Simulation summary

We ran HSE on Ca2CuN2 in C2/m, No. 12 and found that its calculated min. direct gap is 1.382 eV.

Measurements on CdZnSe2 (alloy, F-43m) find a band gap of 2.1 eV (experimental value quoted from Adachi's 2009 compilation). We ran r2SCAN+SOC on CdZnSe2 in Cm, No. 8 and found that its calculated min. direct gap is 1.214 eV.